Computed values

According to r²SCAN, W2CoAl3 (R-3m) (+1.5% biaxial strain in the (0001) plane) has an a of 5.056 Å, a cell parameter along the c axis of 11.26 Å, a theoretical density of 10.15 g/cm^3, a mean distance to the closest neighbouring atom of 2.475 Å, a shortest W–neighbor distance in the first coordination shell of 2.672 Å and a d_max from W to its first coordination shell of 3.112 Å. At the HSEsol level, Pd4Ag5 (Immm) (on the lattice of Pd4Cu5) shows a theoretical electronic band gap of 0.0 eV. According to GGA-PBEsol, CaMg6La (P-6m2) has a mean atomic volume of 27 Å3/atom. At the r²SCAN level, RuNi2Ga (P4/mmm) (remark: doubtful) shows a magnetization M of 0.5 μ_B/atom. At the HSE level, Zr8Ir5RhMn2 (Cm) (remark: doubtful: it includes the strain energy of another functional's geometry) shows a ΔHf of -0.7 eV atom⁻¹. According to Stillinger-Weber (force field), Cd5ZnS2Te4 (Cm) (+1.5% biaxial strain in the (001) plane) has an elastic strain energy of 3.993 meV/atom and a mean in-plane stress (negative in compression) of 1.415 GPa. According to PBEsol+DMFT, CuGa4MnSe8 (R3m) (+3% biaxial strain in the (0001) plane) has a largest local d moment surviving at long times in the paramagnet of 3.869 μB and a largest instantaneous d-electron local moment of 3.998 μB. At the r²SCAN+SOC level, NaUO4 (R-3m) shows a mean atomic volume of 13 Å3/atom. Measurements on it find a volume of 13.28 Å³/atom (diffraction). At the HISS level, HfZrV6Ge4 (Amm2) (+1.2% biaxial strain in the (001) plane) shows a theoretical electronic band gap of 0.0 eV. According to HSE, Lu2C (R-3m) (on the lattice of Y2C) has a mean density of states in a window of roughly ±0.2 eV centred on EF of 0.329 states/eV per atom, a ⟨vF⟩ of 2.357 10⁵ m/s, a Voigt–Reuss–Hill shear modulus of 39.52 GPa, a Hill Young's modulus EH of 94.74 GPa, an elastic stiffness constant C11 of 162.1 GPa and an elastic stiffness constant C12 of 29.59 GPa. At the r²SCAN level, LaMn7O12 (Im-3) (at 2 GPa) shows a magnetization M of 1.4 μ_B/atom. In the lab, LaMn7O12 (C2/m) shows a net moment of 0.2 μB/atom (a remanent moment, at a low temperature, by magnetisation measurements, on a polycrystal). At the BLYP level, Al2B2P3As (P3m1) shows a mean atomic volume of 17 Å3/atom. According to GW (G₀W₀@PBEsol), body-centered cubic Al (at 5 GPa) has a theoretical electronic band gap of 0.0 eV. Measurements on Al (phase not stated) at ambient pressure find a band gap of 0 eV (a metal, no gap). At the r²SCAN level, AgIrS2 (P-3m1) shows an elastic stiffness constant C44 of -0.93 GPa. At the PET-OMat-S (machine-learned potential) level, MgCo6GaC2 (Fm-3m) shows a ΔHf of -0.1 eV atom⁻¹. According to vdW-DF, Y2OsPt3Si4 (P-4m2) (+2.4% biaxial strain in the (001) plane) has a mean density of states in a window of roughly ±0.2 eV centred on EF of 0.314 states/eV per atom. According to EV93, CS2 (Pbcn) (at 1 GPa) (remark: doubtful) has an electron effective mass m* of 1.43 mₑ. According to r²SCAN+rVV10, C6H12N2PdS4 (P-1) (at 4.5 GPa) (remark: doubtful) has an electron effective mass m* of 2.39 mₑ. At the r²SCAN level, MgScPdNi (F-43m) shows an elastic stiffness constant C44 of 50.47 GPa, a Poisson's ratio (Hill) of 0.357, a longitudinal acoustic velocity (polycrystalline average) of 5.041 km/s, a polycrystalline shear wave velocity of 2.377 km/s and a θD from elastic constants of 317.0 K. According to GGA-PBEsol, IrNi5 (C2/m) (+1.6% uniaxial strain along [001]) has a d_max from Ir to its first coordination shell of 2.543 Å and an average Poisson strain of -0.488 %. At the HISS level, Y5NiSe4 (I4/m) (+2.4% biaxial strain in the (001) plane) shows a theoretical electronic band gap of 0.0 eV. At the r²SCAN level, CoInAl4 (Pm) shows a mean density of states in a window of roughly ±0.2 eV centred on EF of 0.353 states/eV per atom. According to PET-OMat-S (machine-learned potential), NiCo2CuSn2 (Immm) (remark: without LO-TO splitting) has a highest phonon wavenumber at q = 0 (without LO–TO splitting) of 239 cm-1. According to r²SCAN, Rb2VCl2Br4 (I4/mmm) (spins parallel) has a magnetization M of 0.1 μ_B/atom.